HfZnIn₂N₄ (Pm) was studied in MACE-MPA-0 (machine-learned potential) (remark: without LO-TO splitting), where its ω_max(Γ) equals 643 cm⁻¹.
Ag₂O₃ (silver sesquioxide) (Fdd2) was studied in HSE06 hybrid DFT, where its lowest q = 0 optical phonon frequency ν_opt (minus sign if imaginary) equals 116.1 cm⁻¹.
Within HSE06 hybrid DFT, Pb₃SeTe₂ (Immm) is found to have a computed band-gap energy of 1.0 eV.
Within r2SCAN meta-GGA, WZ indium monophosphide is found to have a shear modulus (VRH average) of 34.26 GPa, a Hill Young's modulus EH of 87.88 GPa, an energy relative to zinc blende of 5.06 meV per atom, a Poisson's ratio (Hill) of 0.283 and an empirical Vickers hardness estimate of 5.173 GPa. In experiments on InP (F-43m), the Young's modulus is 89 GPa, the Poisson's ratio is 0.292 (isotropic average of measured elastic constants) and the nanoindentation hardness is 6.41 GPa. In experiments on InP (zincblende, F-43m), the shear modulus is 36.5 GPa (isotropic polycrystal average).
PbSe₂ (lead diselenide) (I4/mcm) (+0.75% biaxial strain in the (001) plane) was studied in GFN1-xTB (tight binding), where its lowest q = 0 optical phonon frequency ν_opt (minus sign if imaginary) equals 42.38 cm⁻¹.
Within DFT (PBEsol), VZnCaO₄ (Imma) is found to have a formation energy from the elements of -2.2 eV atom⁻¹.
Within r2SCAN meta-GGA, GaAgBa (P4/nmm) is found to have a formation energy from the elements of -0.3 eV atom⁻¹.
AlGa₂InAs₄ (R3m) was studied in DFT (PBEsol), where its mean atomic volume equals 24 Å³ per atom.
Al₂GaInN₄ (P-42m) (+1% biaxial strain in the (001) plane) was studied in TASK, where its computed direct band gap equals 3.026 eV.
Within rSCAN, Ca2SSe (R-3m) (+0.75% biaxial strain in the (0001) plane) is found to have a mean atomic volume of 25 Å³ per atom.
ScZr4Sn (Cmmm) was studied in DFT (PBEsol), where its DOS near EF (about ±0.2 eV) equals 1.141 states/eV per atom, its shear modulus (VRH average) equals 37.51 GPa, its Hill Young's modulus EH equals 98.98 GPa, its Poisson's ratio (Hill) equals 0.319, its polycrystalline longitudinal sound velocity equals 4.605 km s⁻¹ and its transverse elastic wave velocity in the polycrystal equals 2.372 km s⁻¹.
Na₂ZnMgF₆ (Fm-3m) was studied in vdW-DF3-opt1, where its lowest q = 0 optical phonon frequency ν_opt (minus sign if imaginary) equals -135.1 cm⁻¹.
CuAu-I-type Ga₂AsSb was studied in PBE0, where its computed band-gap energy equals 1.1 eV. Experimentally, GaAs0.5Sb0.5 (alloy, F-43m) has a band gap of 0.81 eV.
Within r2SCAN meta-GGA, Au₄MnHf (C2/m) (+1.5% shear strain between [010] and [100]) is found to have a DOS near EF (about ±0.2 eV) of 0.318 states/eV per atom, a spin polarization near EF of 20.83 %, a maximum atom-resolved spin moment of 4.359 μB, a ΔE vs. the undeformed cell of 0.882 meV per atom and a stress in shear of 1.053 GPa.
PdTa (P4/mmm) was studied in SG4, where its mean atomic volume equals 16 Å³ per atom.
HfScSbO₆ (P312) was studied in DFT (PBEsol), where its mean atomic volume equals 12 Å³ per atom.